At the DFT (PBEsol) level, wurtzite copper(I) hydride shows an average volume per atom of 8 Å³/atom. Experimentally, it has a volume of 8.36 Å³/atom (diffraction).
At the r2SCAN+D3(BJ) level, ordered SnS$_{1.25}$Se$_{0.5}$Te$_{0.25}$ (#156) (ε_[11$\bar{2}$0] = -0.75%, uniaxial) shows an average volume per atom of 25 Å³/atom.